[r2SCAN] Ti3HfCN3 in P4/mmm, +3% uniaxial strain along [110]: cell volume per atom = 10.4 Å³ per atom
[vdW-DF2] BaBi2O4 in R-3m: cell volume per atom = 22.4 Å³ per atom
[LDA] NaCaSb in F-43m: cell volume per atom = 31.0 Å³ per atom
[PBEsol] MgIrAgIn in P-42m: cell volume per atom = 16.8 Å³ per atom
[HSE06] body-centered tetragonal In: cell volume per atom = 26.6 Å³ per atom [experimental value: volume = 25.49 Å³/atom (diffraction)]
[PBEsol] YCo in Cmcm: cell volume per atom = 19.2 Å³ per atom
[HSE06] Ca2H3Br in P-3m1, +0.8% strain applied along the [0001] axis: cell volume per atom = 15.2 Å³ per atom
[r²SCAN+rVV10] C4H12F4O2Se2Pb2 in P-1, at 4.5 GPa: cell volume per atom = 9.7 Å³ per atom
[PBEsol] La2Mn2CGa2 in C2/m: cell volume per atom = 18.4 Å³ per atom
[r2SCAN] Zr2Co2Cu in C2/c: cell volume per atom = 15.3 Å³ per atom
[r2SCAN] ordered Hg0.75Zn0.25Se0.5Te0.5 in R3m: cell volume per atom = 30.8 Å³ per atom
[r²SCAN+D3(BJ)] InSb3S2Te4 in Pm, biaxially strained by -1% in the (001) plane: cell volume per atom = 29.6 Å³ per atom
[MS-PBEl] WZnAl2 in I-4m2: cell volume per atom = 14.6 Å³ per atom
[HSE06] 6H-ZnS, +1.5% strain applied along the [11-20] axis: cell volume per atom = 20.0 Å³ per atom [experimental value: unstrained ZnS (10-layer polytype, P63mc): volume = 19.76 Å³/atom (diffraction)]
[PBEsol] infinite-layer CaFeO2 in P4/mmm, at 4 GPa: cell volume per atom = 11.0 Å³ per atom [experimental value: CaFeO2 (P4/mmm) at ambient pressure: volume = 12.69 Å³/atom (diffraction)]
[r2SCAN] Cd4AsSe2I in Aem2: cell volume per atom = 31.2 Å³ per atom
[HSE06] SrCaTi4O8 in Amm2: cell volume per atom = 11.0 Å³ per atom
[r2SCAN] CoPtSi4 in P4/mmm: cell volume per atom = 14.1 Å³ per atom
[HSE06] Si2CN4 in Aea2, -4.5% biaxial strain in the (010) plane: cell volume per atom = 12.2 Å³ per atom
[GFN1-xTB (tight binding)] Nb8Au in I4/mmm, +1% biaxial strain in the (001) plane: cell volume per atom = 18.2 Å³ per atom
[HSE06] VCu3 in Fm-3m: cell volume per atom = 12.1 Å³ per atom
[HSE06] Cd3Hg3SSe5 in P3m1: cell volume per atom = 28.7 Å³ per atom
[r2SCAN] Zr2CoGe in P2_1/m, biaxially strained by +1% in the (010) plane: cell volume per atom = 17.9 Å³ per atom
[HSE06] MoRhNi2 in P4/mmm: cell volume per atom = 12.4 Å³ per atom
[HSE06+D3] SO2 in Aea2, at 0.5 GPa: cell volume per atom = 17.9 Å³ per atom [experimental value: SO2 (Aea2) at ambient pressure: volume = 18.45 Å³/atom (143 K, diffraction)]
[rev-vdW-DF2] ordered In0.5Ga0.5S0.25Se0.75 in Pm, biaxially strained by -2.4% in the (001) plane: cell volume per atom = 25.6 Å³ per atom
[PBEsol] SnPb2STe2 in C2/m, C2/m order (remark: doubtful: it relaxed to a cell whose proportions differ from the given one's by over 8%): cell volume per atom = 30.0 Å³ per atom
[HSE06] Fr9Bi2Sb in Immm, -2.25% biaxial strain in the (010) plane: cell volume per atom = 54.4 Å³ per atom
[MACE-MPA-0 (machine-learned potential)] LaCr2Si2 in I4/mmm (remark: not the ground state; doubtful: it relaxed to a cell whose proportions differ from the given one's by over 8%): cell volume per atom = 18.0 Å³ per atom
[PET-MAD-S 1.6 (machine-learned potential)] CdZrF6 in P-31c, biaxially strained by -1% in the (0001) plane: cell volume per atom = 15.4 Å³ per atom
[GFN1-xTB (tight binding)] Pb5SnSe6 in P-3m1, +2% uniaxial strain along [0001]: cell volume per atom = 25.4 Å³ per atom
[optB88-vdW] TiIn7 in Fm-3m: cell volume per atom = 24.5 Å³ per atom